{"formula": "In3Al2P3As2", "sg": "R3m", "case": "(11-20) surface, 6.1 Å film", "xc": "PET-MAD-S 1.6 (machine-learned potential)", "surface energy [J/m2]": 0.74}
{"formula": "ordered In0.5Ga0.5S", "sg": "#160", "case": "2D form, layer count 2", "xc": "PBE+D3(BJ)", "mean distance to the nearest neighbour [Å]": 2.443, "height between the outermost atoms [Å]": 12.83, "mean spacing of the layers [Å]": 7.894}
{"formula": "corundum-type Ti2O3", "sg": "#167", "expt.": "formation enthalpy = -1520 kJ/mol (298 K)", "xc": "LDA", "remark": "doubtful: it includes the strain energy of another functional's geometry", "formation energy [eV/atom]": -3.41}
{"formula": "R8 Ge", "case": "substitutional arsenic (As_Ge) (site 2 of 2), sublattice concentration 1/32", "xc": "r²SCAN", "lattice constant a [Å]": 9.918, "lattice constant c [Å]": 5.926, "mean distance from the doped site to its 4 nearest neighbours [Å]": 2.546, "change in volume per atom [%]": 0.797}
{"formula": "MnRuAs", "sg": "#189", "expt.": "volume = 14.76 Å³/atom (diffraction)", "xc": "SevenNet-l3i5 (machine-learned potential)", "volume [Å³/atom]": 14.9}
{"formula": "MgSiO3", "sg": "#12", "case": "neutral vacant magnesium site (Va_Mg), 30-atom simulation cell", "xc": "PBE", "mean outward shift of the defect site's first shell of neighbours [Å]": 0.025, "largest shift of a host atom [Å]": 0.189}
{"formula": "B1 ZrN", "expt.": "Debye temperature = 515 K (B1, calorimetric, computed per mole of metal atoms only, low-temperature specific heat)", "xc": "PET-OMAD-S (machine-learned potential)", "longitudinal speed of sound in a polycrystal [km/s]": 7.513, "transverse speed of sound in a polycrystal [km/s]": 4.251, "elastic Debye temperature [K]": 618.7}
{"formula": "ordered Sc0.6Al0.4N", "sg": "#12", "xc": "PBEsol", "remark": "without LO-TO splitting", "highest zone-center phonon frequency [cm-1]": 677}
{"formula": "ordered Nb0.5Ta0.5Si", "sg": "#38", "case": "(010) surface, film thickness 8.2 Å", "xc": "PBE", "work function [eV]": 4.05}
{"formula": "ordered Cd0.5Hg0.5Br2", "sg": "#12", "case": "2D form, layer count 2", "xc": "PBE+D3(BJ)", "mean distance to the nearest neighbour [Å]": 2.810, "height between the outermost atoms [Å]": 9.536, "mean spacing of the layers [Å]": 6.326}
{"formula": "PtNiGe", "sg": "#59", "case": "(010) surface, film thickness 11.0 Å", "xc": "r²SCAN", "work function [eV]": 4.97}
{"formula": "hcp Pd", "sg": "P63/mmc", "case": "neutral B interstitial, 36-atom cell, from the pure elements", "xc": "TPSS", "remark": "doubtful: it includes the strain energy of another functional's geometry", "formation energy [eV]": -0.69}
{"formula": "Hf2ZrSe6", "sg": "C2/m", "xc": "HSE06@PBE", "calculated band gap [eV]": 0.95}
{"formula": "ordered CaMg0.5Cd0.5NI", "sg": "#35", "case": "neutral magnesium antisite on the cadmium site (Mg_Cd), 32-atom simulation cell", "xc": "PBEsol", "mean outward shift of the defect site's first shell of neighbours [Å]": -0.174, "largest shift of a host atom [Å]": 0.174}
{"formula": "ordered In1.5Ga0.5O3", "sg": "#146", "case": "neutral vacant indium site (Va_In) (site 1 of 3), 40-atom simulation cell", "xc": "PBE+D3", "calculated widest gap near the Fermi level [eV]": 1.043, "calculated gap between filled and empty levels [eV]": 0.000}
{"formula": "Pb3Sn3S3Te2Se", "sg": "#8", "xc": "r2SCAN+rVV10", "calculated gap between filled and empty levels [eV]": 0.092}
{"formula": "YSc2N3", "sg": "Immm", "case": "(001) surface, 4.9 Å film", "xc": "HSEsol", "work function [eV]": 3.53}
{"formula": "In2GaTe3", "sg": "P-3m1", "xc": "r²SCAN", "lattice constant a [Å]": 4.322, "lattice constant c [Å]": 10.63}
{"formula": "ordered CdSe0.5Te0.5", "sg": "#115", "case": "neutral native selenium interstitial (Se_i), 32-atom simulation cell, +2% equibiaxial strain parallel to (001)", "xc": "PBEsol", "largest shift of a host atom [Å]": 1.242}
{"formula": "NaLaZn3CdP4", "sg": "#6", "xc": "PBEsol", "mean distance from Cd to its 4 nearest neighbours [Å]": 2.556, "mean distance from Zn to its 4 nearest neighbours [Å]": 2.474}
{"formula": "body-centered cubic Na", "expt.": "plasma energy = 5.71 eV (bcc, optical)", "xc": "PBE", "density of states within about 0.4 eV of the Fermi level [states/eV per atom]": 0.469, "Drude plasma energy (mean over directions) [eV]": 6.018, "resistivity times mean free path, ρλ (mean over directions) [10⁻¹⁶ Ω m²]": 14.05}
{"formula": "ordered In0.25Ga0.25Al0.5P", "sg": "#6", "case": "lead on the indium site (Pb_In), sublattice concentration 1/4", "xc": "r2SCAN+D3(BJ)", "remark": "doubtful: it includes the strain energy of another functional's geometry", "substitution energy [eV]": 1.95}
{"formula": "TlGaTe2", "sg": "#140", "case": "(100) surface, film thickness 8.4 Å", "xc": "HSE06@PBE", "electron affinity [eV]": 4.48}
{"formula": "Sn2ScBiSb2Te8", "case": "sheet", "xc": "HSE06", "remark": "doubtful", "ionization energy [eV]": 5.33}